First-principles data

DFT (PBE) run on VSeTe, sheet, -0.5% biaxial strain in its plane finished: IP = 5.2 eV
DFT (PBE) run on Cr2WMoN4 [#156], P3m1 order with 14% unlike pairs finished: calculated density = 9.940 g/cc, mean nearest-neighbour distance = 2.083 Å, cell parameter a = 2.783 Å, unit cell dimension c = 21.91 Å
r2SCAN meta-GGA run on NaSr2SiI [#99] (remark: without LO-TO splitting) finished: top zone-centre optical mode = 276 cm-1
DFT (PBE) run on rock-salt AgCl [#225] finished: VRH Poisson's ratio = 0.423, longitudinal sound velocity vl (polycrystalline) = 3.080 km/s, polycrystalline transverse sound velocity = 1.127 km/s, ΘD (elastic) = 135.9 K; vs lab value: Poisson's ratio 0.41 (cerargyrite), longitudinal speed of sound 3.114 km/s (rock salt, 295 K, Hill average of single-crystal elastic constants, ultrasonic pulse), transverse speed of sound 1.206 km/s (rock salt, 300 K, Hill average of single-crystal constants, ultrasonic pulse), Debye temperature 183 K (298 K, calorimetric, fitted to room-temperature data)
r2SCAN meta-GGA run on B2 FeAl, +0.8% biaxial strain in the (001) plane finished: density of states within about 0.2 eV of the Fermi energy = 1.200 states/eV per atom, mean Fermi velocity ⟨vF⟩ = 3.141 10⁵ m/s, spin polarization around the Fermi energy = -68.75 %, maximum local spin moment = 2.100 μB; vs lab value: unstrained FeAl (Pm-3m): ordered moment 0 μB (for Fe)
HSE06@PBE run on InS [#160], on the lattice of InSe finished: computed smallest direct gap = 0.849 eV; vs lab value: unstrained InS (orthorhombic, Pnnm): smallest direct gap 2.58 eV (single crystal, 10 K, optical absorption)
DFT-LDA run on Ti2N [#141], on the lattice of Mo2N finished: density of states within about 0.2 eV of the Fermi energy = 0.596 states/eV per atom
DFT (PBE) run on W2SO9 [#65] finished: volume per atom = 13 Å^3/atom
DFT (PBE) run on AuCuAl4 [#66], -2.4% uniaxial strain along [100] finished: volume per atom = 16 Å^3/atom
DFT-LDA run on Sr2TiMnO6 [#225], +3.6% shear strain between [001] and [110] (remark: doubtful) finished: harmonic average of the effective mass of holes over crystal directions = 2.680 mₑ
HSE06 hybrid DFT run on Cd2Sn2Se3S [#139], at 1 GPa finished: computed energy gap = 0.0 eV
DFT (PBE) run on IrTe2 [#164] finished: D(EF) = 0.706 states/eV per atom, mean Fermi velocity ⟨vF⟩ = 4.946 10⁵ m/s
DFT (PBEsol) run on HfTiO4 [#4], +3% uniaxial strain along [001], other dimensions held finished: computed energy gap = 2.6 eV; vs lab value: HfTiO4 (orthorhombic, Pbcn): optical gap 3.42 eV (film, annealed, indirect allowed transition, XPS Hf:Ti 0.38:0.62, optical absorption)
PET-OMat-S (machine-learned potential) run on Al3SbAs2 [#156], +4.5% shear strain between [11-20] and [1-100] finished: strain energy per atom = 6.082 meV atom⁻¹, shearing stress = 1.678 GPa
DFT (PBE) run on NbMoCN [#156], P3m1 order with 62% unlike pairs finished: volume per atom = 11 Å^3/atom
RPBE run on C15 CaAl2 finished: density of states within about 0.2 eV of the Fermi energy = 0.461 states/eV per atom
DFT (PBEsol) run on BaSrTi2O6 [#123], +3% biaxial strain in the (001) plane, other dimensions held (remark: doubtful) finished: harmonic average of the effective mass of holes over crystal directions = 1.184 mₑ
DFT (PBEsol) run on K2AgInBr6 [#225] finished: incompressibility = 28 GPa
DFT (PBE) run on Fe5Pt3Ni2 [#123], at 10 GPa finished: magnetic moment = 1.6 Bohr magnetons per atom
DFT (PBEsol) run on InGaSb2 [#156], -1.5% uniaxial strain along [0001] finished: volume per atom = 31 Å^3/atom
PBE+D3(BJ) run on InGa3Se4 [#156], +1.5% uniaxial strain along [11-20], other dimensions held finished: mean nearest-neighbour distance = 2.520 Å, minimum first-shell distance around Se = 2.500 Å, longest Se bond length in the first coordination shell = 2.623 Å
DFT (PBE) run on ZrGe2SiO8 [#5], +3% biaxial strain in the (001) plane, other dimensions held finished: computed smallest direct gap = 4.168 eV
DFT (PBEsol) run on FePtPdNi [#10] finished: computed energy gap = 0.0 eV
r2SCAN meta-GGA run on Ni3Al [Fm-3m] (remark: doubtful) finished: density of states within about 0.2 eV of the Fermi energy = 0.715 states/eV per atom